When Sn3Zn6La2 (P-62m) is calculated with vdW-DF2, the mean atomic volume is 24.6 Å^3/atom.
We ran PET-OMat-S (machine-learned potential) on B2 CdCa and found that its mean atomic volume is 28.6 Å^3/atom.
We ran MACE-MPA-0 (machine-learned potential) on CdZrO3 (R32) and found that its mean atomic volume is 13.9 Å^3/atom.
When Al2CuTa (Fmmm) is calculated with PBE, the mean atomic volume is 15.6 Å^3/atom.
We ran PET-OMat-S (machine-learned potential) on Al3Ga2As4Sb (R3m) and found that its mean atomic volume is 24.9 Å^3/atom.
When Cd4CaSrSb4 (C2/m) is calculated with PBEsol, the mean atomic volume is 28.8 Å^3/atom.
When Ga2TeSe (R3m) is calculated with LDA, the mean atomic volume is 26.5 Å^3/atom.
We ran PET-OMAD-S (machine-learned potential) on ordered In0.8Ga0.2P (Imm2) and found that its mean atomic volume is 24.3 Å^3/atom.
When ordered In0.75Ga0.25P (P1) is calculated with PBE, the mean atomic volume is 25.0 Å^3/atom.
We ran PET-OMat-S (machine-learned potential) on wurtzite GaP (P63mc) and found that its mean atomic volume is 20.9 Å^3/atom. In the lab, GaP (F-43m) shows a volume of 20.24 Å³/atom (diffraction).
We ran r2SCAN on LaYSi2O7 (C2) and found that its mean atomic volume is 13.7 Å^3/atom.
When orthorhombic silver sulphate is calculated with r2SCAN, the mean atomic volume is 13.6 Å^3/atom. When Ag2SO4 (Fddd) is measured, the volume is 13.40 Å³/atom (diffraction).
When Mg4ZnO5 (I4/mmm) is calculated with rigid-ion Morse (force field), the mean atomic volume is 9.4 Å^3/atom.
When V2TiC3 (Immm) is calculated with PBEsol, the mean atomic volume is 9.1 Å^3/atom.
When RbCsClBr (P4/mmm) is calculated with LDA, the mean atomic volume is 38.2 Å^3/atom.
We ran PBE on half-Heusler PtMnSb and found that its mean atomic volume is 20.2 Å^3/atom. In experiments on it, the volume is 19.96 Å³/atom (diffraction).
When ordered K0.5Na1.5Se (C2/m) is calculated with PBE, the mean atomic volume is 30.2 Å^3/atom.
We ran LDA on GeTiO3 (R-3) and found that its mean atomic volume is 13.1 Å^3/atom.
We ran r2SCAN on ordered Zn0.25Cd0.75O (Pm-3m) and found that its mean atomic volume is 12.3 Å^3/atom.
We ran PBEsol on CuCoO4 (Cmmm) and found that its mean atomic volume is 9.1 Å^3/atom.
We ran PBEsol on zirconium diboride (Cmmm) and found that its mean atomic volume is 10.0 Å^3/atom. In the lab, ZrB2 (P6/mmm) shows a volume of 10.18 Å³/atom (diffraction).
We ran PBE on NiRuErSi2 (I-4m2) and found that its mean atomic volume is 15.8 Å^3/atom.
When MoW2N3 (P1) is calculated with PET-OMat-S (machine-learned potential), the mean atomic volume is 10.3 Å^3/atom.
When zinc-blende GaN (F-43m) is calculated with LDA, the mean atomic volume is 11.2 Å^3/atom. Measurements on GaN (P63mc) find a volume of 11.52 Å³/atom (diffraction).
We ran MACE-MPA-0 (machine-learned potential) on NbTaSc2O8 (I-4) and found that its mean atomic volume is 11.3 Å^3/atom.
When corundum-type titanium sesquioxide (R-3c) is calculated with PBEsol, the mean atomic volume is 10.2 Å^3/atom. Experiment gives Ti2O3 (R-3c) a volume of 10.44 Å³/atom (diffraction).
When FeCoTi2 (Fm-3m) is calculated with PET-OMat-S (machine-learned potential), the mean atomic volume is 13.1 Å^3/atom.
When cubic mercuric telluride (F-43m) is calculated with SevenNet-0 (machine-learned potential), the mean atomic volume is 37.0 Å^3/atom. Experiment gives it a volume of 34.01 Å³/atom (diffraction).
We ran PET-OMat-S (machine-learned potential) on NiCoTa4 (I422) and found that its mean atomic volume is 15.6 Å^3/atom.
When ZrTiO4 (P21/m) is calculated with PET-OMat-S (machine-learned potential), the mean atomic volume is 12.0 Å^3/atom.
When GaIn3Te2Se2 (Cm) is calculated with PBE+D3(BJ), the mean atomic volume is 30.9 Å^3/atom.
When ordered GaAs0.5Sb0.5 (P3m1) is calculated with MACE-MPA-0 (machine-learned potential), the mean atomic volume is 26.9 Å^3/atom.